Calculated properties

Li3Al2Bi2 in C2/m, no. 12, (010) plane strained biaxially by +2%, remaining dimensions unchanged
functional: PBE
D(E) averaged from about 0.2 eV below to about 0.2 eV above EF: 0.235 states/eV per atom

W3MoS6Se2 in P3m1, +3% uniaxial strain along [11-20], other dimensions held
functional: rSCAN
calculated band gap: 0.5 eV

HGaO2 in Pnnm, no. 58
functional: r²SCAN
volume per atom: 8 Å3/atom
experimental value: HGaO2 (Pnma): volume 8.22 Å³/atom (293 K, diffraction)

RhCo4Ni in Cm, no. 8, (001) in-plane biaxial strain of +1%
functional: PBE
magnetization M: 1.4 μ_B/atom

ScSbSe2Te in R3m, no. 160
functional: GW (G0W0@PBE)
calculated band gap: 0.8 eV

Ag3In3SnSb in Pmm2, -2.4% uniaxial strain along [010]
functional: MACE-MPA-0 (machine-learned potential)
volume per atom: 24 Å3/atom

ZnSnO2 in P4mm, no. 99
functional: vdW-DF
heat of formation: -1.3 eV atom⁻¹

Nb3AsP2 in Cc, no. 9
functional: PET-OMat-S (machine-learned potential)
volume per atom: 17 Å3/atom